As measured, Zr3Al2 (P42/mnm) has a formation enthalpy of -245 kJ/mol, or -0.5079 eV/atom (tetragonal Al2Zr3 type (tP20), 298 K, solution calorimetry in liquid Al). rev-vdW-DF2 predicts that tetragonal Zr<sub>3</sub>Al<sub>2</sub> (P4<sub>2</sub>/mnm, #136) has a heat of formation of -0.40 eV atom⁻¹.

r2SCAN ΔSCF on r2SCAN+rVV10 geometries gives a surface In atom (bonded to 4 O, and to Cl of the adsorbate; 1.2 Å below the adsorbate-free surface's top heavy atom) beside intact adsorbed MoO2Cl2 on bare a-InGaZnO<sub>4</sub> (adsorbate coverage of 0.86 per nm²) (remark: its lab check passed, but had no case like this; one small patch, and a learned potential made the glass; partly dissociated, with a bond stretched by over 18%; its calibration, in a metal, may not carry over; at best metastable, as a reacted form is lower) a BE(In 3d5/2) relative to E<sub>vac</sub> of the surface prior to adsorption (single-line experimental calibration) of 450.83 eV.

DFT-HSE06 predicts that the B<sub>Si</sub>-v<sub>Si</sub> complex in c-Si (charge -1, spin 1, about C3v symmetry, nucleus: Si with 4 Si at 2.36 to 2.37 Å, 2.37 Å from the atom with the most spin, mean of 6 alike) has a Voronoi atomic spin population ρ of 0.047 electrons, a net s-electron spin within the atom's projector augmented-wave sphere of 0.003 electrons, a PAW-sphere p spin population of the atom of 0.011 electrons and a d-orbital spin population in the atom's PAW sphere of 0.003 electrons.

r2SCAN+rVV10 gives Ti on W's site beside a vacancy of S in free-standing monolayer 2H-WS2 (remark: not checked against measurements) a formation energy when neutral (from hcp Ti, bcc W and α-S) of 2.41 eV.